Computed values

According to PBEsol+SOC, ScCsSe$_2$ (R$\bar{3}$m) has a hole mass (harmonic mean over directions) of 0.348 m_e. According to HSE06+D3, C16H10ZnN4O2 (P-1) has a volume of 10.0 Å³/atom. According to rev-vdW-DF2, SnPtS2Te2 (P2/m) (on the lattice of TiPtS2Te2) has a density of states within about 0.2 eV of the Fermi level of 0.346 states/eV per atom. At the optB86b-vdW level, CdSnSSe (Pmm2) (at 8 GPa) shows a density of states within about 0.2 eV of the Fermi level of 0.241 states/eV per atom. At the TM level, Ca$_2$YTe$_3$ (P$\bar{3}$m1) shows a density of states within about 0.2 eV of the Fermi level of 0.276 states/eV per atom. According to DFT-PBEsol, Ta$_3$Ni$_4$Cu (Pmmm) has a density of 13.27 g/cm³, a mean distance to the nearest neighbour of 2.594 Å, a lattice constant a of 3.650 Å, a lattice constant b of 3.741 Å, a lattice constant c of 7.705 Å and a mean distance from the Ni site to its first shell of neighbours of 2.772 Å. At the r2SCAN+D3(BJ) level, ordered In$_{0.25}$Ga$_{0.75}$S (R3m) (at 2 GPa) shows a mean electron effective mass of 0.53 m_e. At the SevenNet-l3i5 (machine-learned potential) level, monoclinic NbTe$_2$ (uniaxial [010] strain of +2.25%) shows an energy relative to the unstrained cell of 1.938 meV/atom and a uniaxial stress, positive in tension of 0.969 GPa. At the DFT-PBEsol level, LuNi$_5$ (P6/mmm) shows a density of 10.17 g/cm³, a mean distance to the nearest neighbour of 2.443 Å, a lattice constant a of 4.762 Å, a lattice constant c of 3.896 Å and a mean distance from the Lu site to its 18 nearest neighbours of 2.967 Å. In experiments on LuNi5 (P6/mmm), a = 4.832 Å. At the PET-OMat-S+D3(BJ) (machine-learned potential) level, C$_5$FeO$_5$ (C2/c) (ε$_{biax}$ = +2% in the (001) plane) shows a volume of 16.2 Å³/atom. Experiment gives unstrained C5FeO5 (C2/c) a volume of 16.01 Å³/atom (diffraction). At the PET-OMat-S (machine-learned potential) level, PbGe3C2 (P3m1) shows a bulk modulus of 75 GPa. According to r2SCAN+D3(BJ), C$_8$H$_{16}$N$_2$O$_8$S$_2$ (P$\bar{1}$) (-1.5% uniaxial deformation along [001], cell otherwise fixed) has an energy relative to the unstrained cell of 0.159 meV/atom and a uniaxial stress, positive in tension of -0.484 GPa. According to v2-sregTM, YPd$_2$ (Fd$\bar{3}$m) has a calculated band gap of 0.00 eV. At the DFT-r2SCAN level, Ta$_2$MnPt$_9$ (P4/mmm) (cell parameters taken from Zr$_2$MnPt$_9$) shows a density of states within about 0.4 eV of the Fermi level of 0.334 states/eV per atom, a spin polarisation near the Fermi level of -0.59 %, a shear modulus (Hill average) of 103.8 GPa, a Young's modulus (Hill average) of 269.8 GPa, an elastic constant C11 of 344.2 GPa and an elastic constant C12 of 167.2 GPa. At the DFT-r2SCAN level, Co5Al4Sn (P4/mmm) shows a density of states within about 0.2 eV of the Fermi level of 0.417 states/eV per atom. At the DFT-r2SCAN level, LuAg$_4$ (I4/m) shows a bulk modulus of 98 GPa. At the DFT-PBEsol level, high-pressure UO$_3$ (remark: without LO-TO splitting) shows a highest zone-center phonon frequency of 774 cm-1. At the DFT (LDA) level, Zn$_2$Hg$_2$SSe$_2$Te (Amm2) (remark: doubtful: it includes the strain energy of another functional's geometry) shows a formation energy of -0.37 eV/atom. According to DFT-PBEsol, CdAs$_2$ (I4$_1$22) (ε$_{biax}$ = -1% in the (110) plane) has a volume of 24.3 Å³/atom. At the evGW0@r2SCAN level, C15H26O3S (P1) shows a calculated band gap of 7.38 eV. According to DFT-PBEsol, Hf2Si (P-62m) has a density of states within about 0.2 eV of the Fermi level of 0.441 states/eV per atom, a shear modulus (Hill average) of 87.68 GPa, a Young's modulus (Hill average) of 219.5 GPa, an energy relative to the I4/mcm structure of 75.00 meV/atom, a Poisson's ratio (Hill average) of 0.252 and a longitudinal speed of sound in a polycrystal of 4.786 km/s. At the DFT-r2SCAN level, MgSbTe2Cl (C2/m) shows a transverse speed of sound in a polycrystal of 1.773 km/s and an elastic Debye temperature of 185.8 K. At the BLYP level, Sr$_2$CaSnO (P4/mmm) shows a volume of 27.1 Å³/atom. According to TASK, ZnAlNO (Pmc2$_1$) has a calculated smallest direct gap of 3.788 eV. According to MS2, W$_5$Rh (P4/mmm) has a density of states within about 0.2 eV of the Fermi level of 1.042 states/eV per atom. According to DFT (LDA), Y$_5$AgSe$_8$ (I$\bar{4}$) has a median energy of the optical transitions of 3.898 eV. At the r2SCAN+rVV10 level, Ge$_2$S$_3$ (Pnma) shows a formation energy of -0.34 eV/atom. According to DFT-r2SCAN, anatase (TiO$_2$) has a mean electron effective mass of 0.63 m_e. Experimentally, TiO2 (I41/amd) has an electron mass of 1 m_e (anatase, single crystal). At the DFT-PBEsol level, Ag$_5$PO$_4$F$_2$ (Amm2) (+3% uniaxial deformation along [100], cell otherwise fixed) (remark: doubtful: the gap is so narrow that the bands may be crossed or inverted) shows a calculated smallest direct gap of 0.297 eV. At the DFT-HSE06 level, ordered InP$_{0.2}$Sb$_{0.8}$ (I$\bar{4}$) (at 3 GPa) shows a calculated band gap of 0.80 eV. At the r2SCAN-L level, TiPt7 (Fm-3m) (remark: doubtful: it includes the strain energy of another functional's geometry) shows a formation energy of -0.39 eV/atom. According to PET-OMat-S (machine-learned potential), ThFe$_2$Si$_2$ (I4/mmm) (remark: without LO-TO splitting) has a highest zone-center phonon frequency of 411 cm-1.